Simulation summary

Cu₂HfSe₂Te(110) [C2/m], 3.8-Å-thick slab by HSE -> ionization energy 6.18 eV
KS₂Sc(112̄0) [R3̄m], 5.7-Å-thick slab by LDA -> ionization energy 4.49 eV
O₆PtSrTe(112̄0) [P312], 7.9-Å-thick slab by HSE -> ionization energy 6.78 eV
BaVNiP2 [I-4m2], (100) surface, 3.9 Å film by HSE -> ionization energy 4.31 eV
epsilon-In₂S₃(112̄0), 6.6-Å-thick slab by GGA-PBEsol -> ionization energy 6.12 eV
CdMgSTe(112̄0) [R3m], 10.8-Å-thick slab by GGA-PBEsol -> ionization energy 5.37 eV
AcBrFI, chlorine incorporated on the fluorine sublattice in a sheet, site fraction 1/9 by HSE -> ionization energy 7.54 eV
Ga₄InP₄Sb(100) [Imm2], 7.9-Å-thick slab by WC -> ionization energy 5.08 eV
RbS₂Sc, (11-20) film, thickness ~10 Å, Cs replacing the outermost Rb atoms by LDA -> ionization energy 4.21 eV
CdHg₄SSe₄(100) [I4̄m2], 4.3-Å-thick slab by HSE -> ionization energy 5.96 eV
LiLuTe₂(112̄0) [R3̄m], 10.5-Å-thick slab by GGA-PBEsol -> ionization energy 4.66 eV
hexagonal CdSe(101̄0), 11.2-Å-thick slab by vdW-DF2 -> ionization energy 5.96 eV; vs measured: CdSe (P63mc): ionisation energy 6.62 eV (photoemission)
GaO₄Ta(110) [C2/m], 3.6-Å-thick slab by HSE -> ionization energy 8.37 eV
As₂La(001) [P2₁/c], 10.2-Å-thick slab by GGA-PBEsol -> ionization energy 3.53 eV
SrPb2O2Cl2 [C2/m], sheet, 1 layer by TASK -> ionization energy 6.32 eV
IOSc, bromine incorporated on the iodine sublattice (2-fold site) in a sheet, 12.5% Br doping by optB88-vdW (remark: doubtful) -> ionization energy 6.02 eV
Pb₃Se₅Sn₂(112̄0) [R3̄m], 8.5-Å-thick slab by GGA-PBEsol -> ionization energy 4.53 eV
CoO₆Sr₂Tc(100) [I4/m], 8.2-Å-thick slab by HISS (remark: not the ground state; doubtful: this k-mesh is coarse for a metal) -> ionization energy 6.14 eV
O₂Zr(010) [C2/m], 11.8-Å-thick slab by LDA -> ionization energy 6.86 eV
CdSe₂Te₂Zn₃(112̄0) [P3m1], 4.2-Å-thick slab by HISS -> ionization energy 6.64 eV
KRhTe2 [P-3m1], (10-10) surface, 14.1 Å film by TM -> ionization energy 3.97 eV
RbCa2Cl5 [Immm], (100) surface, 10.5 Å film by HSE -> ionization energy 7.13 eV
GeLi₂PbSe₄(100) [I4̄2m], 3.4-Å-thick slab by GGA-PBEsol -> ionization energy 5.63 eV
BaMgO₂(010) [Pnma], 8.7-Å-thick slab by r²SCAN -> ionization energy 3.80 eV